Task: estimate the HSE06 with independent particles, at long wavelengths result for TaTmCa2O6 [Imm2, #44].
Answer: static birefringence Δn (HSE06, IPA) 0.009 and n(0) (HSE06, IPA) 1.88

Task: estimate the HSE06 with independent particles, at long wavelengths result for Mn2CaF10 [C2, #5].
Answer: static birefringence Δn (HSE06, IPA) 0.106 and n(0) (HSE06, IPA) 1.54

Task: estimate the HSE06 with independent particles, at long wavelengths result for GdAsO4 [I41/amd].
Answer: static birefringence Δn (HSE06, IPA) 0.082 and n(0) (HSE06, IPA) 1.78

Task: estimate the HSE06 with independent particles, at long wavelengths result for VTl2F5 [P4/mmm, #123].
Answer: static birefringence Δn (HSE06, IPA) 0.010 and n(0) (HSE06, IPA) 1.68

In the lab, Cu2ZnGeS4 (I-4) shows a refractive index of 2.65 (at 886 nm, variable-angle spectroscopic ellipsometry).
Task: estimate the HSE06 with independent particles, at long wavelengths result for kesterite Cu2ZnGeS4 [I-4].
Answer: static birefringence Δn (HSE06, IPA) 0.009 and n(0) (HSE06, IPA) 2.54

Task: estimate the HSE06 with independent particles, at long wavelengths result for MoTl2F5 [C2/c, #15].
Answer: static birefringence Δn (HSE06, IPA) 0.036 and n(0) (HSE06, IPA) 1.78

Task: estimate the HSE06 with independent particles, at long wavelengths result for YLi3S3 [R-3, #148].
Answer: static birefringence Δn (HSE06, IPA) 0.016 and n(0) (HSE06, IPA) 2.09

Q: What does HSE06 with independent particles, at long wavelengths give for double perovskite MoNiBa2O6 [Fm-3m, #225]?
A: The static birefringence Δn (HSE06, IPA) is 0.005 and the n(0) (HSE06, IPA) is 2.25.

Task: estimate the HSE06 with independent particles, at long wavelengths result for monoclinic ScOF [P21/c, #14].
Answer: static birefringence Δn (HSE06, IPA) 0.095 and n(0) (HSE06, IPA) 1.77

Task: estimate the HSE06 with independent particles, at long wavelengths result for La3AlO6 [Cmc21].
Answer: static birefringence Δn (HSE06, IPA) 0.012 and n(0) (HSE06, IPA) 1.88

Q: What does HSE06 with independent particles, at long wavelengths give for KTl2MoF6 [Fm-3m]?
A: The static birefringence Δn (HSE06, IPA) is 0.000 and the n(0) (HSE06, IPA) is 1.67.

Q: What does HSE06 with independent particles, at long wavelengths give for Sc2KF7 [Cmmm, #65]?
A: The static birefringence Δn (HSE06, IPA) is 0.018 and the n(0) (HSE06, IPA) is 1.47.

Task: estimate the HSE06 with independent particles, at long wavelengths result for ZrGd2O5 [Cmcm, #63].
Answer: static birefringence Δn (HSE06, IPA) 0.037 and n(0) (HSE06, IPA) 1.87

Q: What does HSE06 with independent particles, at long wavelengths give for Bi2SiO5 [Cmc21, #36]?
A: The static birefringence Δn (HSE06, IPA) is 0.064 and the n(0) (HSE06, IPA) is 2.07.

Task: estimate the HSE06 with independent particles, at long wavelengths result for ZnCd3Se4 [P-43m, #215].
Answer: static birefringence Δn (HSE06, IPA) 0.000 and n(0) (HSE06, IPA) 2.41

Q: What does HSE06 with independent particles, at long wavelengths give for CdCu2SiTeSe3 [Cm, #8]?
A: The static birefringence Δn (HSE06, IPA) is 0.068 and the n(0) (HSE06, IPA) is 2.71.

Task: estimate the HSE06 with independent particles, at long wavelengths result for zircon-type CrHoO4.
Answer: static birefringence Δn (HSE06, IPA) 0.188 and n(0) (HSE06, IPA) 2.09

Q: What does HSE06 with independent particles, at long wavelengths give for Zn3MgSe4 [I-42m, #121]?
A: The static birefringence Δn (HSE06, IPA) is 0.000 and the n(0) (HSE06, IPA) is 2.31.

Q: What does HSE06 with independent particles, at long wavelengths give for MoK3F6 [Fm-3m, #225]?
A: The static birefringence Δn (HSE06, IPA) is 0.000 and the n(0) (HSE06, IPA) is 1.42.

Task: estimate the HSE06 with independent particles, at long wavelengths result for ZnAg2SiTe4 [I-4, #82].
Answer: static birefringence Δn (HSE06, IPA) 0.019 and n(0) (HSE06, IPA) 2.82

Q: What does HSE06 with independent particles, at long wavelengths give for kyawthuite (BiSbO4)?
A: The static birefringence Δn (HSE06, IPA) is 0.068 and the n(0) (HSE06, IPA) is 2.11.

Measurements on CrRb2O4 (Pnma) find a refractive index of 1.71 (orthorhombic, at 589 nm).
Task: estimate the HSE06 with independent particles, at long wavelengths result for CrRb2O4 [Pnma, #62].
Answer: static birefringence Δn (HSE06, IPA) 0.014 and n(0) (HSE06, IPA) 1.80

Task: estimate the HSE06 with independent particles, at long wavelengths result for CrNaRb2Cl6 [Fm-3m, #225].
Answer: static birefringence Δn (HSE06, IPA) 0.001 and n(0) (HSE06, IPA) 1.70

Task: estimate the HSE06 with independent particles, at long wavelengths result for ZnAg2SiS4 [I-4, #82].
Answer: static birefringence Δn (HSE06, IPA) 0.058 and n(0) (HSE06, IPA) 2.32